First-principles data

Bi3SbO2S4 (Cm, monoclinic)
functional: r2SCAN
volume: 23 Å³ per atom

Bi2GeO5 (Cmc21), +3% biaxial strain in the (001) plane
functional: PET-MAD-S 1.6 (machine-learned potential)
volume: 15 Å³ per atom
experiment: unstrained Bi2GeO5 (Cmc21): volume = 14.46 Å³/atom (diffraction)

AlB2 (P6/mmm, hexagonal)
functional: CHGNet 0.3.0 (machine-learned potential)
volume: 9 Å³ per atom

CdZnS2 (P3m1, trigonal), +1% (0001) biaxial strain
functional: PBEsol
volume: 22 Å³ per atom

Ga3AlSeTe2S3 (Cm, monoclinic)
functional: PBEsol
volume: 25 Å³ per atom

Ti4Ta4CrMo (P-1)
functional: HSE12s
volume: 17 Å³ per atom

KBrF2 (P63/mmc)
functional: PET-MAD-S 1.6 (machine-learned potential)
volume: 24 Å³ per atom

MnCuZn6 (P4/mmm), +1% biaxial strain in the (001) plane
functional: PBEsol
remark: doubtful: it relaxed to a cell whose proportions differ from the given one's by over 8%
volume: 13 Å³ per atom

TiGeSi2O8 (Immm, orthorhombic)
functional: rigid-ion Morse (force field)
volume: 9 Å³ per atom

SrCa2Se3 (P-3m1, trigonal)
functional: r2SCAN
volume: 28 Å³ per atom

WAl (Fd-3m, cubic)
functional: HSE06
volume: 15 Å³ per atom

Pb4Cd2Se5Te (P-3m1, trigonal), +0.75% (0001) biaxial strain
functional: r2SCAN+SOC
volume: 28 Å³ per atom

Y2Sc2CSn2 (I4/mmm, tetragonal)
functional: LDA
volume: 22 Å³ per atom

BaNiBiO6 (P312, trigonal)
functional: TM
volume: 15 Å³ per atom

AuCrO2 (R-3m, rhombohedral)
functional: HSE06
remark: not the ground state
volume: 12 Å³ per atom

Hf2ZrC (C2/m)
functional: PBEsol
volume: 18 Å³ per atom

ScCu4Al (F-43m, cubic)
functional: PBEsol
volume: 13 Å³ per atom

MgZnSi2Sb4 (I-4)
functional: LDA
volume: 28 Å³ per atom

BaSr2NiO4 (C2/c), at 7.5 GPa
functional: r2SCAN
volume: 15 Å³ per atom

CuGa3P2S2 (P-4m2)
functional: PBEsol
volume: 19 Å³ per atom

CsKBr2 (R-3m, rhombohedral), at a pressure of 1 GPa
functional: HSE06
volume: 40 Å³ per atom

RhBr3 (C2/m, monoclinic), at a pressure of 2 GPa
functional: rVV10
volume: 25 Å³ per atom

Ga3AlPAs3 (R3m, rhombohedral), -2.4% (11-20) biaxial strain
functional: PBEsol
volume: 21 Å³ per atom

Ni2Si (Fm-3m, cubic)
functional: r2SCAN+rVV10
volume: 12 Å³ per atom
experiment: Ni2Si (P63/mmc): volume = 10.22 Å³/atom (diffraction)

TaNb2C3 (P-62c, hexagonal)
functional: HSE12
volume: 12 Å³ per atom

RaAuTeF (P4/nmm, tetragonal)
functional: HSE12s
volume: 26 Å³ per atom

BaSrAu4 (P6/mmm, hexagonal)
functional: PET-OMat-S (machine-learned potential)
volume: 28 Å³ per atom

Li2Ba2PAs (P-6m2, hexagonal)
functional: MACE-MPA-0 (machine-learned potential)
volume: 26 Å³ per atom

TaV2Mn (Immm)
functional: TM
volume: 14 Å³ per atom

Mo2CuNi (Pmm2, orthorhombic)
functional: optB86b-vdW
volume: 13 Å³ per atom

YNi (Pm-3m)
functional: MS-B86bl
volume: 19 Å³ per atom
experiment: YNi (Pnma): volume = 20.34 Å³/atom (diffraction)

AlInN2 (Pmc21, orthorhombic)
functional: r2SCAN
volume: 13 Å³ per atom